DFT results

| Compound | Space group | Method | Average volume per atom [Å3/atom] | lab value |
|---|---|---|---|---|
| uranic oxide | P63/mmc, #194 | r2SCAN+rVV10 | 15.4 | UO3 (Pm-3m): volume 18.06 Å³/atom (diffraction) |
| Mg3V2O5 | R3m | r2SCAN+U | 9.6 | - |
| Ba1 Mg1 Pb1 | P4/nmm, #129 | DFT-r2SCAN | 34.1 | - |
| C6 N6 Ru1 Zn2 | P-31m, #162 | DFT-r2SCAN | 13.5 | - |
| Se4 Te1 Tl2 | Cmcm, #63 | r2SCAN+rVV10 | 29.1 | - |
| O4 S2 Th3 | P4/nmm, #129 | r2SCAN+rVV10 | 16.6 | - |
| molybdic anhydride | P21/m, #11 | r2SCAN+rVV10 | 13.6 | MoO3 (Pnma): volume 12.69 Å³/atom (diffraction) |
| cadmium pyrovanadate | C2/m, #12 | r2SCAN+rVV10 | 13.9 | Cd2V2O7 (P-1): volume 12.79 Å³/atom (296 K, diffraction) |